Formula; Space group; Method; Volume per atom [Å3/atom]; experiment
LaAlO3; Imma; MACE-MPA-0+D3(BJ) (machine-learned potential); 10.9; LaAlO3 (Pm-3m): volume = 11.08 Å³/atom (diffraction)
WSnC2; P3m1; PBE; 14.8; -
Cs2AuF4; I4/mmm; SevenNet-l3i5 (machine-learned potential); 22.4; -
rock-salt AlP; Fm-3m; GFN1-xTB (tight binding); 17.4; -
2H-GaAs; -; CHGNet 0.3.0 (machine-learned potential); 24.0; GaAs (F-43m): volume = 22.59 Å³/atom (diffraction)
NaCu2Br3; Cmcm; PBEsol; 25.1; -
HgBa2Ca2Zn3O8; P4/mmm; PBEsol; 15.0; -
B1 CdTe; -; PBE; 28.5; CdTe (F-43m): volume = 34.01 Å³/atom (diffraction)